Computed values

At the PBE+D3(BJ) level, SO6I2 (space group C2/c) (+1.5% shear strain between [010] and [100]) shows a calculated E_g of 1.9 eV.

At the r2SCAN level, AgIr3Ni2 (space group P3m1) (on the lattice of RuIr3Ni2) shows a calculated E_g of 0.0 eV.

At the GW (G0W0 from PBE) level, K2PtC2 (space group P-3m1) (uniaxial strain ε = +3% along [11-20]) shows a calculated E_g of 1.5 eV.

According to GFN1-xTB (tight binding), a sheet of WSe2 (uniaxial ΔL/L_0 = +3% along the in-plane direction orthogonal to a shortest lattice vector) has a calculated E_g of 0.0 eV.

At the HSE06 level, ordered CoSi0.25Ge0.75 (space group R3) (+1% (0001) biaxial strain) (remark: doubtful: the step to a band edge, which was taken from another method's bands, may not hold here) shows a calculated E_g of 0.0 eV.

According to PBEsol, Hf2ZrCN2 (space group Imm2) (-1% (001) biaxial strain) has a calculated E_g of 0.0 eV.

At the r2SCAN level, ordered Sr0.5Ca1.5ZnN2 (space group Amm2) shows a calculated E_g of 1.0 eV.

At the PBE+D3 level, AgCuIn2Se2S2 (space group P-4) (+1.6% biaxial strain in the (100) plane, other dimensions held) shows a calculated E_g of 0.0 eV.

According to r²SCAN+D3(BJ), Sr2CuO2Br2 (space group I4/mmm) has a calculated E_g of 0.0 eV.

According to LDA, AgTlSe (space group Pnma) has a calculated E_g of 0.5 eV.

According to PBE, Ba2FeTaO6 (space group P4/mmm) ([001]–[110] shear strain: +1.5%) has a calculated E_g of 0.0 eV.

At the LDA level, GeSiN2O (space group P2_1) shows a calculated E_g of 3.8 eV.

At the r²SCANh level, alpha-GaN shows a calculated E_g of 3.1 eV. As measured, it has a band gap of 3.4 eV (wurtzite, optical).

At the HSE06@PBE level, ordered Ge0.25Si0.75 (space group C2/m) (P = 3 GPa) shows a calculated E_g of 1.0 eV.

According to r2SCAN, ordered Mg0.5Cd0.25Zn0.25O (space group C2/m) has a calculated E_g of 1.4 eV.

At the WC level, PtPdGe2 (space group Pmc2_1) (at the lattice parameters of PtNiGe2) shows a calculated E_g of 0.0 eV.

According to PBE0+D3(BJ), ordered SrZr0.5Ti0.5O3 (space group I4/m) has a calculated E_g of 5.0 eV.

At the GFN1-xTB (tight binding) level, Ge7C (space group P3m1) ([0001]–[1-100] shear strain: +3%) shows a calculated E_g of 0.0 eV.

At the PBEsol level, WMo (space group Cmme) (-1.5% biaxial strain in the (001) plane) shows a calculated E_g of 0.0 eV.

According to PBE0@PBE, Ba2SbPO6 (space group Fm-3m) has a calculated E_g of 3.5 eV.

At the LDA (VWN) level, Ti2CN (space group R-3m) (at 10 GPa) shows a calculated E_g of 0.0 eV.

At the HSE06@PBE level, ordered Sn0.5Ge0.5O2 (space group I-4m2) shows a calculated E_g of 2.7 eV.

At the HSE06 level, HfSnI8 (space group P2) shows a calculated E_g of 1.2 eV.

According to PBEsol, GeSi3O8 (space group Cmmm) (-1.6% biaxial strain in the (001) plane) has a calculated E_g of 4.1 eV.

At the PBE level, PtNi2 (space group P2_1/m) (spin-polarized, FM) shows a calculated E_g of 0.0 eV.

According to GW (G0W0 from PBE), ordered Ga0.5In0.5N (space group P3m1) (P = 0.5 GPa) has a calculated E_g of 0.8 eV. When Ga0.5In0.5N (alloy, wurtzite, P63mc) is measured, the band gap is 1.75 eV (film, 295 K, optical absorption).

At the HSE06 level, a sheet of GeS shows a calculated E_g of 2.4 eV.

According to SCAN, Hf2Ti3N5 (space group C2/m) (-1% biaxial strain in the (001) plane) has a calculated E_g of 0.0 eV.

According to PBEsol, NaAu2 (space group Fd-3m) (at 2.5 GPa) has a calculated E_g of 0.0 eV.

According to B3LYP, zinc-blende Si0.5Ge0.5 has a calculated E_g of 1.8 eV. Measurements on Si0.5Ge0.5 (alloy, amorphous) find an optical gap of 1.45 eV (film, hydrogenated a-Si,Ge:H, about 50 at.% Ge, glow discharge, Tauc plot).

According to PW91, MgZn2O3 (space group Cm) has a calculated E_g of 1.4 eV. As measured, MgZn2O3 (alloy, P63mc) has a band gap of 3.99 eV (film, optical transmission).

According to HSE03, Ba8P4OH2 (space group I4/mmm) has a calculated E_g of 1.1 eV.